Simulation summary

Compound  Symmetry  System  Theory  Result  measured
VMoTi2N4  P3m1  -  DFT (r2SCAN)  density of states within about 0.2 eV of the Fermi energy 0.438 states/eV per atom; spin polarization near the Fermi level -13.03 %; largest local magnetic moment (spin contribution) 0.757 μB  -
Cu3Au-type Mn3Ge  -  +2.4% uniaxial strain along [001], other dimensions held  DFT (r2SCAN)  density of states within about 0.2 eV of the Fermi energy 0.683 states/eV per atom; average electron speed at the Fermi level 2.999 10⁵ m/s; spin polarization near the Fermi level -32.46 %; largest local magnetic moment (spin contribution) 3.289 μB; strain energy 4.734 meV atom⁻¹; σ (uniaxial, tension positive) 4.509 GPa  unstrained Mn3Ge (Pm-3m): ordered moment 0.87 μB (powder, for Mn, saturation magnetisation per Mn)
LiO8  C2  -0.8% biaxial strain in the (001) plane  OFR2  density of states within about 0.2 eV of the Fermi energy 0.281 states/eV per atom  -
Bi2SrS6  P-31m  -  PBEsol+D3(BJ)  density of states within about 0.2 eV of the Fermi energy 0.342 states/eV per atom  -
Au2NbCd  P4/mmm  -  BEEF-vdW  density of states within about 0.2 eV of the Fermi energy 0.658 states/eV per atom; average electron speed at the Fermi level 5.555 10⁵ m/s; G_Hill 36.66 GPa; Young's modulus (Voigt–Reuss–Hill average) 98.91 GPa; C11 156.4 GPa; C12 81.20 GPa  -
CaFe2Si2  I4/mmm  -2% uniaxial strain along [100]  DFT-LDA  density of states within about 0.2 eV of the Fermi energy 0.921 states/eV per atom; spin polarization near the Fermi level -54.91 %; largest local magnetic moment (spin contribution) 1.375 μB  -
Ir3Ti2Ca  P4/mmm  -  DFT-LDA  density of states within about 0.2 eV of the Fermi energy 0.557 states/eV per atom  -
β1-AlCu3  -  -1% uniaxial strain along [001]  DFT (r2SCAN)  density of states within about 0.2 eV of the Fermi energy 0.255 states/eV per atom; average electron speed at the Fermi level 12.23 10⁵ m/s  -